First-principles data

SrZnTeO5 (C2/c) was studied in DFT-PBEsol, where its volume equals 13.6 Å³ per atom. SnRhSc2 (P4/mmm, No. 123) was studied in DFT-PBEsol, where its volume equals 19.1 Å³ per atom. IrVSb (F-43m, No. 216) (under 2.5 GPa pressure) was studied in DFT (r2SCAN), where its volume equals 18.4 Å³ per atom. Zr2HfC3 (Immm) was studied in MS-B86bl, where its volume equals 12.9 Å³ per atom. Within DFT-PBEsol, ordered MgMnSn0.5Si0.25Ge0.25 (Imm2, No. 44) is found to have a volume of 17.2 Å³ per atom. Within MACE-MPA-0 (machine-learned potential), ordered ZnS0.4Se0.6 (Imm2, No. 44) (+1.2% uniaxial strain parallel to [010]) is found to have a volume of 22.4 Å³ per atom. Within DFT-PBEsol, LaAg3Au (Imm2) is found to have a volume of 21.0 Å³ per atom. TaNbGaB (Cm) was studied in HISS, where its volume equals 14.8 Å³ per atom. HgPd7 (Fm-3m, No. 225) was studied in DFT-PBEsol, where its volume equals 15.1 Å³ per atom. Within vdW-DF-cx, NbTl2KSe4 (I-42m, No. 121) is found to have a volume of 30.8 Å³ per atom. LaCu2GeSi (I4mm) was studied in DFT-PBEsol, where its volume equals 17.1 Å³ per atom. Within PET-OMat-S (machine-learned potential), ZrRuZn2 (P4/mmm) is found to have a volume of 16.1 Å³ per atom. rocksaline MoMgN2 (under biaxial strain of +0.8% in the (11-20) plane) was studied in PET-OMat-S (machine-learned potential), where its volume equals 9.9 Å³ per atom. Experimentally, unstrained MoMgN2 (P63/mmc) has a volume of 9.68 Å³/atom (298 K, diffraction). Within BLYP, Sr2NF (R-3m) is found to have a volume of 20.1 Å³ per atom. Within PET-MAD-S 1.6 (machine-learned potential), cotunnite hafnium dioxide (under biaxial strain of -2.4% in the (001) plane) is found to have a volume of 9.6 Å³ per atom. In the lab, unstrained HfO2 (P21/c) shows a volume of 11.53 Å³/atom (diffraction). L11 PdPt (R-3m, No. 166) was studied in DFT (LDA), where its volume equals 14.4 Å³ per atom. Within rigid-ion Morse (force field), TiSc4O8 (C2/m, No. 12) (under biaxial strain of +0.75% in the (010) plane) (remark: doubtful: it relaxed to a cell whose proportions differ from the given one's by over 8%) is found to have a volume of 13.4 Å³ per atom. Within DFT-PBEsol, In3P2As (P-3m1, No. 164) is found to have a volume of 21.1 Å³ per atom. Within rVV10, Pt5S3Se5Te2 (P3m1) (-3% biaxial strain in the (0001) plane) is found to have a volume of 21.8 Å³ per atom. Within DFT-PBEsol, ordered Nb3Te0.5Se0.5 (Pm-3, No. 200) is found to have a volume of 17.2 Å³ per atom. ordered Ga0.5Al0.5Se0.5S0.5 (P3m1, No. 156) was studied in HSE06+D3, where its volume equals 23.6 Å³ per atom. Within DFT-PBEsol, Zr3O (R-3c, No. 167) is found to have a volume of 17.4 Å³ per atom. In the lab, it shows a volume of 17.83 Å³/atom (diffraction). Sr3GeO (Imma, No. 74) was studied in DFT (r2SCAN), where its volume equals 25.7 Å³ per atom. As measured, Sr3GeO (Pnma) has a volume of 25.73 Å³/atom (diffraction). Within MACE-MPA-0 (machine-learned potential), NbSi4C2Ge3 (Imm2, No. 44) is found to have a volume of 16.4 Å³ per atom.